Computed values

ordered Sn0.5Ge0.25Si0.25 (R3m) / GGA-PBE / lattice constant a: 4.343 Å / lattice constant c: 21.26 Å / density: 4.851 g/cm³ / mean distance to the nearest neighbour: 2.544 Å / shortest distance between two atoms other than H: 2.427 Å
Ga2AlP3 (P3m1), (11-20) slab, 5.8 Å thick / HSE06@PBE / theoretical smallest direct gap: 1.314 eV
gallium monoselenide (GaSe) (P-1) / GW (G₀W₀@PBE) / theoretical band gap: 1.3 eV [lab value: GaSe (P-6m2): band gap 1.99 eV (band-edge photoluminescence peak)]
ordered MoS1.25Se0.75 (P3m1), neutral vacancy on the sulfur sublattice (V_S) (site 1 of 5), calculated in a cell of 36 atoms / LDA / theoretical gap between filled and empty levels: 0.038 eV
WN (P63mc) / PET-OMat-S (machine-learned potential) / volume: 12 Å³ per atom [lab value: WN (P-6m2): volume 10.23 Å³/atom (diffraction)]
AlB3P4 (P-43m) / SCAN / formation energy: -0.3 eV per atom
BeZnSe2 (I-42d) / RPBE / theoretical widest gap near the Fermi level: 2.520 eV / theoretical gap between filled and empty levels: 2.520 eV
Mg2CdHg2S2Te3 (Cm), (010) slab, 6.5 Å thick / r²SCAN (remark: doubtful: it includes the strain energy of another functional's geometry) / surface energy: 0.3 J/m²
ordered Al0.5Ga1.5O3 (R3) / PBEsol+D3(BJ) (remark: doubtful: it includes the strain energy of another functional's geometry) / energy of mixing from Al2O3 and Ga2O3 in the R-3c structure: 4.973 meV/atom
PbSnS2 (Amm2), (010) slab, 10.2 Å thick / HSE06@PBE / theoretical band gap: 1.5 eV [lab value: bulk PbSnS2 (Pnma): optical gap 1.05 eV]
PbBi, (110) film, about 12 Å thick ({100} on the underlying cubic axes) / GGA-PBEsol / lattice constant a: 4.882 Å / lattice constant b: 5.086 Å / mean distance to the nearest neighbour: 3.374 Å / height between the outermost atoms: 9.706 Å
K2PbPBr (Cmmm) / PW91 (remark: doubtful: the k-mesh, or the interpolation on it, may be too coarse) / volume: 37 Å³ per atom
ruthenium oxide (RuO2) (P4_2/mnm), fluorine replacing oxygen (F_O), 12.5% F-doped / GGA-PBEsol / density of states within about 0.4 eV of the Fermi level: 0.567 states/eV per atom
Pb4HfZrSn2O12 (Amm2) / SevenNet-l3i5 (machine-learned potential) / volume: 15 Å³ per atom
Ge2Si (C2/c), (001) slab, slab thickness 6.5 Å, H-passivated / GGA-PBEsol / ionization potential: 4.7 eV
CdMgTe2 (P3m1), (11-20) surface, 6.9 Å film / LDA / surface energy: 0.4 J/m²
ordered InP0.5As0.5 (I-42d), (110) slab, 8.6 Å thick / GGA-PBE / mean distance to the nearest neighbour: 2.584 Å / distance between the film's outermost nuclei: 7.026 Å / shortest distance between two atoms: 2.546 Å
Al6P4SbAs (Cm), (010) slab, 17.9 Å thick / GGA-PBEsol / electron affinity: 4.6 eV
TaSiC2 (R3m) / GGA-PBEsol (remark: without LO-TO splitting) / highest zone-center phonon frequency: 720 cm⁻¹
Zr2SSe3 (Cm), sheet, 3 layers / rev-vdW-DF2 (remark: doubtful) / mean electron effective mass: 0.39 electron masses
LaRu2Al2B (P4/mmm) / optB88-vdW / density of states within about 0.4 eV of the Fermi level: 0.409 states/eV per atom
titanium(IV) oxide (TiO2) (P4_2/nmc) / r²SCAN / volume: 10 Å³ per atom [lab value: TiO2 (P42/mnm): volume 10.41 Å³/atom (diffraction)]
zinc-blende aluminum monophosphide (F-43m), (110) slab, 3.9 Å thick / SevenNet-l3i5 (machine-learned potential) / surface energy: 0.7 J/m²
Janus PtSSe (P3m1), nanosheet, 1 monolayer / GGA-PBE / theoretical smallest direct gap: 1.655 eV